Calculated properties

When Ta$_3$In (Pm$\bar{3}$n) (P = 6 GPa) is calculated with SG4 (remark: without LO-TO splitting), the top zone-centre optical mode is 225 1/cm.
When B-Nb2O5 (C2/c) is calculated with DFT (r2SCAN) (remark: without LO-TO splitting), the top zone-centre optical mode is 937 1/cm. In the lab, it shows a highest zone-centre phonon of 935 cm⁻¹ (B, 298 K).
We ran DFT-PBEsol on ZnSe (biaxial ε$_∥$ = -1%, (110) plane) (remark: without LO-TO splitting) and found that its top zone-centre optical mode is 215 1/cm. As measured, unstrained ZnSe (zinc blende, F-43m) has a highest zone-centre phonon of 205 cm⁻¹ (powder, 300 K, Raman scattering).
When Au$_4$GeBi$_2$S (I4/mmm) is calculated with SevenNet-l3i5 (machine-learned potential) (remark: without LO-TO splitting), the top zone-centre optical mode is 183 1/cm.